{"compound": "Mo2CoNiPt3", "space_group": "Pmmn", "method": "r2SCAN", "remark": "the magnetic order is undecided", "largest site-resolved magnetic moment [Bohr magnetons]": 2.09, "volume magnetization μ0M [T]": 0.31, "abs((N_↑ − N_↓)/(N_↑ + N_↓)) at EF [%]": 29, "energy change from FM to the most stable non-FM ordering [meV per magnetic atom]": 0.0}
{"compound": "lutetium magnesium tin oxide Lu₂MgSnO₆", "space_group": "P2₁/c", "method": "PBE0", "formation energy [eV atom⁻¹]": -2.90}
{"compound": "magnesium vanadium oxide Mg₄VO₅", "space_group": "I4/mmm", "method": "r2SCAN", "D_calc [g/cc]": 4.01, "decomposition energy ΔEd (compound minus competing phases) [meV/atom]": 18, "cohesion energy [eV atom⁻¹]": 5.38}
{"compound": "Mn5As2Te2", "space_group": "P-4m2", "method": "r2SCAN+rVV10", "theoretical band gap Eg [eV]": 0.65}
{"compound": "potassium niobium telluride KNbTe₂", "space_group": "R3̄m", "method": "PBEsol+DMFT at 600 K with a fixed double counting", "percentage of magnetic-ion-derived states at the poorer edge of the DMFT gap Eg, reported as 0 if Eg is zero or set by a wide band [%]": 0.00}
{"compound": "barium nickel selenide BaNi₃Se₄", "space_group": "P2", "method": "r2SCAN", "cell volume per atom [Å³ per atom]": 24.4}
{"compound": "intermetallic Co₄Sn₅", "space_group": "P4/mmm", "method": "r2SCAN", "theoretical band gap Eg [eV]": 0.00}
{"compound": "BeSnBi2", "space_group": "P3m1", "method": "r2SCAN+rVV10", "D_calc [g/cc]": 7.98, "decomposition energy ΔEd (compound minus competing phases) [meV/atom]": 40, "cohesion energy [eV atom⁻¹]": 3.07, "Fermi-level density of states [per eV per atom]": 0.09}
{"compound": "chromium hafnium telluride CrHfTe₄", "space_group": "P2/m", "method": "r2SCAN+rVV10", "D_calc [g/cc]": 7.20, "decomposition energy ΔEd (compound minus competing phases) [meV/atom]": 31, "cohesion energy [eV atom⁻¹]": 4.06, "Fermi-level density of states [per eV per atom]": 0.36}
{"compound": "alpha-Hg", "space_group": "R-3m", "method": "r2SCAN+rVV10", "cell volume per atom [Å³ per atom]": 24.9, "experiment": "volume 23.35 Å³/atom (diffraction)"}
{"compound": "intermetallic HfFe₂Pt₅", "space_group": "I4/mmm", "method": "r2SCAN", "first-step mass gain due to S uptake [%]": 12.7}
{"compound": "RuO2", "space_group": "P42/mnm", "system": "(101) surface", "method": "PBEsol", "WF [eV]": 5.17, "experiment": "RuO2 (tetragonal, P42/mnm): work function 5.2 eV"}